{"compound": "2H-SiC", "space_group": "P6_3mc", "system": "[11-20], [1-100] shear strain component = +2.4%", "observed": "unstrained SiC (3-layer polytype, F-43m): highest zone-centre phonon = 795 cm⁻¹ (Raman)", "method": "PBEsol", "remark": "without LO-TO splitting", "top zone-centre optical mode [cm⁻¹]": 829}
{"compound": "CdAl2S4", "space_group": "R-3m", "method": "rVV10", "lowest zone-center optical phonon frequency (negative if imaginary) [cm⁻¹]": 53.51}